Calculated properties

LaMnCo (space group Imma, orthorhombic) by AM05 => electronic density of states near the Fermi level (within about 0.2 eV) 0.951 states/eV per atom, spin polarization around the Fermi energy -16.61 %, largest atomic spin magnetic moment 2.765 μB
SiO2 (space group P6222), +1.5% biaxial strain in the (0001) plane, other dimensions held by non-SCC DFTB (tight binding) => strain energy 5.485 meV/atom, mean in-plane stress (negative in compression) 4.405 GPa
zirconium(IV) sulfide (space group P3̄m1, trigonal) by LDA => atomic volume 20.9 A^3/atom
MoTeSe (space group R3m, rhombohedral), ε_biax = +2% in the (0001) plane by optB88-vdW => strain energy 9.666 meV/atom, mean in-plane stress (negative in compression) 3.131 GPa
TaGeSi (space group I4mm, tetragonal), ε_biax = +1.5% in the (001) plane by GGA-PBE => electronic density of states near the Fermi level (within about 0.2 eV) 0.298 states/eV per atom, average Fermi velocity 7.544 10⁵ m/s, strain energy 7.188 meV/atom, mean in-plane stress (negative in compression) 4.856 GPa
CdZn3S2Se2 (space group Cmm2) by SevenNet-0+D3(BJ) (machine-learned potential) => atomic volume 22.4 A^3/atom
ordered ZnS₀.₅Se₀.₅ (space group P3m1, trigonal), ε_biax = +1.5% in the (0001) plane by Stillinger-Weber (force field) => strain energy 3.937 meV/atom, mean in-plane stress (negative in compression) 1.946 GPa
L10 NiZn (space group P4/mmm) by GGA-PBE => electronic density of states near the Fermi level (within about 0.2 eV) 0.310 states/eV per atom, average Fermi velocity 7.539 10⁵ m/s, Voigt–Reuss–Hill shear modulus 60.99 GPa, E_Hill 160.8 GPa, C11 224.9 GPa, C12 83.92 GPa
MnFe2Co2 (space group Fmmm), -3% biaxial strain in the (001) plane, other dimensions held by GGA-PBE => average nearest-neighbor distance ⟨dNN⟩ 2.367 Å, minimum distance from Mn to its nearest neighbors 2.367 Å, distance from manganese to the furthest atom in its first coordination sphere 2.421 Å
wurtzite aluminum antimonide, [11̄00], [0001] shear strain component = +1.5% by GLLB-SC => calculated Eg (direct) 1.895 eV; vs experiment: unstrained AlSb (zincblende, F-43m): smallest direct gap 2.3 eV (295 K, critical point E0, electroreflectance)
Ca₃Au₈ (space group Im3̄m, cubic) by r²SCAN => atomic volume 22.4 A^3/atom
ordered GaTe₀.₇₅Se₀.₂₅ (space group P3m1, trigonal) by HSE06@PBE (remark: doubtful: the step to a band edge, which was taken from another method's bands, may not hold here) => calculated bandgap 0.70 eV
Sr2ZrPbO6 (space group Fm-3m) by GGA-PBEsol (remark: doubtful) => harmonic mean of the directional hole effective masses 1.252 mₑ
ordered Ba₀.₅Ca₀.₅SnO₃ (space group P4/mmm, tetragonal) by GGA-PBE => average electron effective mass 0.17 mₑ
SbTe (space group Fm3̄m, cubic) by WC (remark: doubtful) => electronic density of states near the Fermi level (within about 0.2 eV) 0.673 states/eV per atom, average Fermi velocity 13.20 10⁵ m/s
Pb₃HfZr₂S₉ (space group P3m1, trigonal) by GGA-PBEsol => heat of formation -1.04 eV atom⁻¹
ordered Zr₀.₅Hf₀.₅Si (space group Pmmm, orthorhombic) by RPBE => atomic volume 18.4 A^3/atom
GaAl₂N₃ (space group Cmc2₁, orthorhombic) by GGA-PBEsol => harmonic mean of the directional hole effective masses 0.670 mₑ
C15 Be₂Ta, at 6 gigapascals by PW91 => electronic density of states near the Fermi level (within about 0.2 eV) 0.649 states/eV per atom
ordered Ga₀.₈Al₀.₂P (space group Imm2, orthorhombic), ε_biax = -0.5% in the (010) plane by GGA-PBE => calculated Eg (direct) 1.703 eV
W4Nb (space group I4/mmm) by PET-OMat-S (machine-learned potential) => bulk elastic modulus 267 GPa
TaN (space group P63/mmc) by GGA-PBE => atomic volume 10.8 A^3/atom; vs experiment: volume 9.89 Å³/atom (diffraction)
SiMoO₅ (space group Amm2, orthorhombic) by PET-OMAD-S (machine-learned potential) (remark: without LO-TO splitting) => top zone-centre optical mode 863 1/cm
Ru₆Ge₂Si (space group P6̄, hexagonal), under biaxial strain of +1% in the (0001) plane, other dimensions fixed by PW91 => electronic density of states near the Fermi level (within about 0.2 eV) 0.855 states/eV per atom, strain energy 4.416 meV/atom, mean in-plane stress (negative in compression) 4.729 GPa
chromium dibromide (space group P4₂/mnm, tetragonal), at 3 gigapascals by r2SCAN+rVV10 => magnetic moment per atom 1.33 Bohr magnetons per atom
titanium monocarbide (space group P6₃mc, hexagonal) by LDA (remark: doubtful: it includes the strain energy of another functional's geometry) => heat of formation -0.37 eV atom⁻¹; vs experiment: TiC (B1, Fm-3m): formation enthalpy -179.6 kJ/mol (298 K)
In₂Pb (space group Fm3̄m, cubic) by RPBE (remark: doubtful) => electronic density of states near the Fermi level (within about 0.2 eV) 0.272 states/eV per atom
Nb2W2SSe7 (space group Pm), -1% biaxial strain in the (001) plane by PBE+D3(BJ) => atomic volume 19.8 A^3/atom
InGaS2 (space group P63mc) by LDA => calculated bandgap 0.75 eV
Mo₂AlC MAX phase, at 3 gigapascals by MACE-MPA-0 (machine-learned potential) => atomic volume 13.1 A^3/atom
Al₃B₅N₈ (space group Imm2, orthorhombic), at 1.5 gigapascals by rev-vdW-DF2 => cell parameter a 2.698 Å, b 23.95 Å, unit-cell edge length c 4.844 Å, density 2.622 g cm⁻³, average nearest-neighbor distance ⟨dNN⟩ 1.521 Å, minimum distance from N to its nearest neighbors 1.371 Å
PbHg2I6 (space group R3m) by r2SCAN+D3(BJ) => average electron effective mass 0.50 mₑ